Calculated properties

Within PW91+SOC, the (0001) Te surface (#152) (d_slab = 6.0 Å) (remark: doubtful: the gap is so narrow that the bands may be crossed or inverted) is found to have a calculated smallest direct gap of 0.431 eV. In the lab, bulk Te (P3121) shows a band gap of 0.33 eV.
Within PBE+D3(BJ), a free-standing 2D crystal of PbSnI₄ (#10) (thickness of 3 layers) is found to have a calculated smallest direct gap of 2.050 eV.